HSE run on Hg9(AsO4)4 (R3c) finished: computed energy band gap = 3.1 eV
HSE run on ZrPt5Si (P4/mmm) finished: computed energy band gap = 0.0 eV
HSE run on Rb2TbGaSi4O12 (C2/c) (remark: 4f levels left out) finished: computed energy band gap = 5.9 eV
r²SCAN run on CaSi2 (P4332) finished: computed energy band gap = 0.0 eV; vs measured: CaSi2 (Cc type, tetragonal): band gap 0 eV (a metal, no gap)
HSE run on RbFeCrF6 (C2) finished: computed energy band gap = 3.5 eV
HSE run on ZrTiTe4 (C2/m) finished: computed energy band gap = 0.0 eV
HSE run on ordered Ag2Te0.5S2.5 (I4/m) finished: computed energy band gap = 0.0 eV
GW (G0W0 from r2SCAN) run on sillimanite (Al2SiO5) (Pnma) finished: computed energy band gap = 8.7 eV; vs measured: band gap 9.1 eV (single crystal, XPS valence edge plus core-level electron energy loss onset)
HSE run on Ca2Co2CP2 (C2/m) finished: computed energy band gap = 0.0 eV
HSE run on YI2Cl (C2/m) finished: computed energy band gap = 3.8 eV
HSE run on Rb2Pu3TiO12 (R-3m) finished: computed energy band gap = 2.2 eV
r²SCAN run on Na3PO2S2 (Pbca) finished: computed energy band gap = 4.0 eV
HSE run on C19H12O2S (P-1) finished: computed energy band gap = 2.0 eV
HSE run on Hg2ZnSe3 (Cc) finished: computed energy band gap = 0.6 eV
HSE run on RbPbGaF6 (P312) finished: computed energy band gap = 5.8 eV
HSE run on Lu2NiGeO6 (R-3) finished: computed energy band gap = 5.2 eV
HSE run on BaRu(BO3)2 (R-3c) finished: computed energy band gap = 1.9 eV
HSE run on KAgMoCl6 (P-31c) finished: computed energy band gap = 1.1 eV
r²SCAN run on Cs2Mo2O5(HAsO4)2·H2O (P-1) finished: computed energy band gap = 3.8 eV
HSE run on LiAgZnF6 (P42nm) finished: computed energy band gap = 2.8 eV
HSE run on GeTe2 (C2/c) finished: computed energy band gap = 0.0 eV; vs measured: GeTe2 (cubic): optical gap 0.7 eV (film, annealed at 200 °C, crystallised, some Te-Te bonds, Tauc plot)
r²SCAN run on ScMn3Ge2 (P63/mmc) finished: computed energy band gap = 0.0 eV
HSE run on C4H14MoN2S4 (P-1) finished: computed energy band gap = 2.9 eV
HSE run on BaCaFeN2 (C2/m) finished: computed energy band gap = 1.7 eV
HSE run on PbSeO4 (I41/a) finished: computed energy band gap = 4.5 eV; vs measured: PbSeO4 (P21/c): band gap 4.3 eV (powder, diffuse reflectance)
GW (G0W0 from r2SCAN) run on LaYO3 (P21/m) finished: computed energy band gap = 4.6 eV
r²SCAN run on La2ScPt2 (P4/mbm) finished: computed energy band gap = 0.0 eV
HSE run on GdCl4 (C2/m) finished: computed energy band gap = 4.7 eV
HSE run on NaAgBi2S4 (I-4m2) finished: computed energy band gap = 0.9 eV
HSE run on ScCrTeO6 (P-31c) finished: computed energy band gap = 4.1 eV
HSE run on PaMo2O8 (Cm) finished: computed energy band gap = 1.6 eV
HSE run on LiGaPaBr6 (P-31c) finished: computed energy band gap = 3.2 eV